| formula | space group | case | functional | remark | calculated minimum vertical band gap [eV] | lab value |
|---|---|---|---|---|---|---|
| 1T-Se2Sn | - | +3% [1-100]/[11-20] shear strain | r2SCAN+D3(BJ) | - | 1.202 | unstrained Se2Sn (P-3m1): smallest direct gap = 1.62 eV (optical measurement) |
| tetragonal AgBiCrMoO8 | I-4, #82 | biaxially strained by -3% in the (110) plane | DFT (LDA) | - | 1.423 | - |
| orthorhombic GeSi | Pmm2, #25 | biaxially strained by -1.5% in the (001) plane | DFT (LDA) | doubtful: the gap is so narrow that the bands may be crossed or inverted | 0.526 | - |
| orthorhombic GeSi3 | Imm2, #44 | biaxially strained by +1% in the (010) plane | PBE0@PBE | - | 1.730 | - |
| cubic O3SrZr | - | - | HSE06@PBE | - | 5.588 | - |
| trigonal AlGaN2 | P3m1, #156 | - | GW (G0W0@PBE) | - | 4.075 | - |
| rhombohedral Al8AsP3Sb4 | R3m, #160 | +2% uniaxial strain parallel to [11-20] | GLLB-SC | - | 1.001 | - |
| orthorhombic GaSeTeTl | Fmmm, #69 | +1.6% uniaxial strain parallel to [100] | HSE06@PBE | - | 0.671 | - |
| CuPt-ordered In2PAs | R3m | -0.5% uniaxial strain along [0001] | DFT-r2SCAN | - | 0.503 | - |
| tetragonal BaHf2O6Sr | P4/mmm, #123 | - | DFT-r2SCAN | - | 4.549 | - |
| zinc-blende CdS | F-43m | -1% uniaxial strain along [001] | HSE06@PBE | - | 2.001 | unstrained CdS (sphalerite, F-43m): band gap = 2.42 eV (298 K) |
| trigonal HgSeTe2Zn2 | P3m1, #156 | - | DFT-HSE06 | - | 0.178 | - |
| monoclinic AsB6N3P2 | Cm, #8 | - | LAK | doubtful: the gap is so narrow that the bands may be crossed or inverted | 0.546 | - |
| SnS2 | I-42d | - | HSE06@PBE | - | 2.580 | SnS2 (P-3m1): smallest direct gap = 2.88 eV (optical measurement) |
| rhombohedral O4TiZr | R-3m, #166 | pressure: 9 GPa | GW (G0W0@PBE) | - | 3.341 | O4TiZr (alloy, Pbcn) at ambient pressure: band gap = 3.65 eV (diffuse reflectance at room temperature) |
| tetragonal MoO12W3 | P4mm, #99 | pressure: 4 GPa | PBE0@PBE | - | 2.618 | - |
| HgGeSe2 | - | sheet | DFT-HSE06 | doubtful: the step to a band edge, which was taken from another method's bands, may not hold here | 0.647 | - |
| trigonal GaLiS2 | P-3m1, #164 | biaxially strained by -1.5% in the (0001) plane | DFT-PBEsol | - | 1.992 | unstrained GaLiS2 (Pna21): band gap = 4.15 eV |
| orthorhombic GeHf2O6 | C222, #21 | biaxially strained by -2% in the (100) plane | DFT-HSE06 | - | 6.000 | - |
| trigonal In8S2Se3Te3 | P3m1, #156 | -2.4% uniaxial strain parallel to [1-100] | HSE06@PBE | - | 0.738 | - |
| zinc-blende GaSb | F-43m, #216 | - | DFT-HSE06 | - | 0.454 | band gap = 0.75 eV (zincblende, 300 K, direct) |
| cubic perovskite BaO3Ti | - | - | GW (G0W0@PBE) | - | 3.164 | band gap = 3.41 eV (thermal gap from high-temperature equilibrium conductivity (above 600 C), conductivity minimum vs PO2) |
| matlockite-type BaFCl | P4/nmm | on the lattice of BaFBr | HSE06@PBE | - | 6.909 | - |
| InGaAl2O6 | R3 | +2.4% uniaxial strain along [0001], other dimensions held | DFT-PBE | - | 2.983 | - |